r2SCANh run on AgInTe2O8 (space group No. 12), +1.5% biaxial strain in the (001) plane finished: volume per atom = 16.1 Å3/atom
SevenNet-l3i5 (machine-learned potential) run on BeZn3S3Se (space group R3m) finished: volume per atom = 19.6 Å3/atom
DFT (PBEsol) run on LaY2Tl3S3TeSe2 (space group Cm) finished: volume per atom = 28.4 Å3/atom
HSE06 hybrid DFT run on C54 niobium disilicide (space group No. 70) finished: volume per atom = 14.5 Å3/atom [measured: NbSi2 (P6222): volume = 14.60 Å³/atom (diffraction)]
DFT (PBEsol) run on Al3GaS3Se3 (space group R3) finished: volume per atom = 18.9 Å3/atom
r2SCAN meta-GGA run on Li3WO3F3 (space group R3) finished: volume per atom = 10.2 Å3/atom
HSE06+D3(BJ) run on rhombohedral Sb2Te3 (space group R-3m), +1.6% uniaxial strain along [1-100] finished: volume per atom = 30.4 Å3/atom [measured: unstrained Sb2Te3 (R-3m): volume = 31.97 Å³/atom (302 K, diffraction)]
r2SCAN meta-GGA run on Ga2AsBi (space group No. 160) finished: volume per atom = 27.3 Å3/atom